Computed values

## BaMnF4 (Cmc21)
DFT-r2SCAN results
remark: not the ground state
volume: 15.8 Å³/atom
measured: volume = 15.93 Å³/atom (245 K, diffraction)